First-principles data

crystal & space group & case & method & mean atomic volume [A^3/atom] & experimental value \\
\hline
CSi$_{5}$ & P$\bar{3}$m1 & - & PET-OMAD-S (machine-learned potential) & 16 & - \\
KClF2 & R-3m & - & PBEsol+D3 & 17 & - \\
Bi2O2Te & I4/mmm & - & PET-OMat-S (machine-learned potential) & 21 & - \\
Ba$_{3}$Hf$_{2}$O$_{9}$Ta & P4/mmm & - & SevenNet-l3i5 (machine-learned potential) & 15 & - \\
Cl$_{6}$K$_{2}$Te & P2$_{1}$/c & - & MACE-MPA-0 (machine-learned potential) & 33 & Cl6K2Te (Fm-3m): volume = 28.96 Å³/atom (diffraction) \\
BrCoS & Pmmn & - & rev-vdW-DF2 & 19 & - \\
Au & Im$\bar{3}$m & - & DFT (PBE) & 18 & Au (Fm-3m): volume = 16.96 Å³/atom (diffraction) \\
BiMn2NiO6 & Cmcm & - & PBE+U & 13 & - \\
Al$_{4}$S$_{2}$SeTe & P3m1 & +0.5% biaxial strain in the (0001) plane & r²SCAN+D3(BJ) & 25 & - \\
Cd$_{6}$S$_{5}$Te & P3m1 & -1.5% biaxial strain in the (0001) plane & MACE-MPA-0 (machine-learned potential) & 27 & - \\
ordered Sc$_{0.8}$In$_{0.2}$N & R$\bar{3}$m & +0.8% biaxial strain in the (0001) plane & MACE-MPA-0 (machine-learned potential) & 12 & - \\
CaS$_{8}$Ti$_{4}$ & R$\bar{3}$m & - & PET-OMat-S (machine-learned potential) & 21 & - \\
Al$_{3}$N$_{8}$P$_{3}$ & R$\bar{3}$m & - & PET-OMAD-S (machine-learned potential) & 8 & - \\
Ti2IrNi & Fm-3m & - & PET-OMat-S (machine-learned potential) & 14 & - \\
Pt$_{3}$S$_{2}$Se$_{4}$ & P$\bar{3}$m1 & - & PBE+D3(BJ) & 19 & - \\
ordered Sn$_{0.5}$Ge$_{0.5}$ & I$\bar{4}$m2 & at 6 GPa & GFN1-xTB (tight binding) & 19 & - \\
GeNbSiTi & Pmmm & - & DFT (PBEsol) & 16 & - \\
CuTi & P$\bar{6}$m2 & -0.8% biaxial strain in the (0001) plane & DFT-LDA & 13 & unstrained CuTi (P4/mmm): volume = 14.08 Å³/atom (diffraction) \\
CoRuSi$_{4}$ & R$\bar{3}$m & at 16 GPa & DFT (PBEsol) & 13 & - \\
cubic Li3Bi & Fm-3m & - & DFT (PBE) & 19 & - \\
GeSiW & I4mm & -2% biaxial strain in the (001) plane & DFT (PBEsol) & 14 & - \\
B$_{7}$CCrFe & Pm & - & MACE-MPA-0 (machine-learned potential) & 7 & - \\
ordered W$_{0.5}$Mo$_{0.5}$ & Cmmm & -2% biaxial strain in the (001) plane & DFT (PBE) & 16 & - \\
Ge2Au2Te5 & P-3m1 & - & rVV10 & 27 & - \\